First-principles data

N12 gives a neutral Zn-on-Ir antisite in ZrIr2Zn (Fm-3m) (32-atom cell, from the pure elements) (remark: doubtful: it includes the strain energy of another functional's geometry) a formation energy of 1.2 eV.
DFT-HSE06 predicts that Pt8Nb(001) surface (#139) (film thickness 3.9 Å) has a computed band-gap energy of 0.0 eV.
OFR2 predicts that a neutral N vacancy (next to 6 Zr) in HfZrCN (P3m1) (32-atom cell, from the pure elements) (remark: doubtful: it includes the strain energy of another functional's geometry) has a formation energy of 3.1 eV.
DFT-r2SCAN predicts that Sn6NiCo3Y (#8) has a crystal density of 8.264 g cm⁻³, a mean distance to the closest neighbouring atom of 2.563 Å, a unit-cell edge length a of 9.350 Å, a b-axis lattice constant of 9.420 Å, a c lattice constant of 6.640 Å and a conventional unit cell angle β of 134.6 degrees.
HISS gives the (110) surface of ScHfP2 (I41/amd) (5.5 Å film) a density of states within about 0.2 eV of the Fermi energy of 0.297 states/eV per atom.
DFT-r2SCAN predicts that a neutral vacant Ga site (Va_Ga) in GaIr7 (#225) (32-atom supercell) (remark: doubtful) has a density of states within about 0.4 eV of the Fermi energy of 0.782 states/eV per atom.
DFT-PBEsol gives Zr4Hf4CN (#12) a longitudinal wave speed cL in a polycrystal of 4.368 km s⁻¹, a S-wave velocity of the polycrystalline material of 2.163 km s⁻¹ and a Debye temperature from elastic constants of 274.4 K.
DFT-r2SCAN gives Ga substituting for In (site 1 of 3) in Y2PdIn8 (P4/mmm) (1 in 24) a substitution energy E_sub of 0.1 eV.
r2SCAN-L gives the (100) surface of VCr2Mn (I4/mmm) (8.0 Å film) a density of states within about 0.2 eV of the Fermi energy of 1.058 states/eV per atom.
DFT-r2SCAN predicts that rubidium difluoroiodate (#29) has a ΔEf of -1.6 eV/atom. Experimentally, it has a formation enthalpy of -875.3 kJ/mol (298 K, solution calorimetry).
DFT-HSE06 predicts that Mo2Zr2C3(11-20) surface (#160) (film thickness 7.9 Å) has a computed band-gap energy of 0.0 eV.
DFT-r2SCAN gives Ag7CuRh (#44) an average bond length from Ag to its 12 closest atoms of 2.847 Å.